First-principles data

At the DFT-HSE06 level, MgZnO2 (P-6m2) shows a computed band gap of 2.81 eV. Measurements on MgZnO2 (alloy, P63mc) find a band gap of 4.5 eV (film).
According to LC-ωPBE, F6Li2MoNa (R-3) (-1.5% uniaxial strain along [0001]) has a computed band gap of 10.75 eV.
According to DFT (LDA), anti-NiAs-type niobium nitride (-0.5% biaxial strain in the (11-20) plane) has a computed band gap of 0.00 eV. In experiments on unstrained NbN (phase not stated), the band gap is 0 eV (a metal, no gap).
According to HSEsol, GaIr2Ti (Fm-3m) has a computed band gap of 0.00 eV.
According to TASK, Bi3S3SbTe3 (Pm) (-1.6% uniaxial strain along [010]) has a computed band gap of 1.09 eV.
According to DFT-PBEsol, 8H-silicon carbide (+1% biaxial strain in the (0001) plane, other dimensions held) has a computed band gap of 1.63 eV. As measured, unstrained SiC (8H, P63mc) has a band gap of 2.86 eV (indirect, exciton gap).
According to TASK, ZrS2 (zirconium disulfide) (R-3m) (at 0.5 GPa) has a computed band gap of 1.48 eV. Experimentally, ZrS2 (C6, P-3m1) at ambient pressure has a band gap of 1.68 eV (indirect).
At the DFT-PBEsol level, Ti6ZnTe2 (P-62m) shows a computed band gap of 0.00 eV.
At the HISS level, ordered MnIn0.5Ga0.5 (P4/mmm) (on the lattice of Ti2InGa) shows a computed band gap of 0.00 eV.
At the HSEsol level, ordered Sc2Si0.5Ge0.5S (I-4m2) (on the lattice of Y4SiGeS2) shows a computed band gap of 0.00 eV.
At the DD-RSH-CAM level, hexagonal lanthanum oxide (P-3m1) (+3% uniaxial strain along [11-20]) shows a computed band gap of 6.36 eV. Experiment gives unstrained La2O3 (P-3m1) a band gap of 6.0 eV (approximate).
At the DFT-HSE06 level, half-Heusler NbIrGe (F-43m) (+3% uniaxial strain along [111]) shows a computed band gap of 1.22 eV.
At the v2-sregTM level, gamma-selenium dioxide (Pmc2_1) shows a computed band gap of 3.83 eV.
According to DFT-HSE06, ScRhZn4 (F-43m) (+2.4% uniaxial strain along [001], other dimensions held) has a computed band gap of 0.43 eV.
According to PBE0, ordered MgPbS0.5Se1.5 (P3m1) (on the lattice of Mg2Hg2SSe3) has a computed band gap of 1.69 eV.
At the vdW-DF level, Ba3S9SrTa2 (P-3m1) shows a computed band gap of 0.66 eV.